| Compound | Space group | Theory | Volume per atom [Å³ per atom] | experimental value |
|---|---|---|---|---|
| USb2O6 | C2/m, No. 12 | rVV10 | 15.3 | volume 14.96 Å³/atom (diffraction) |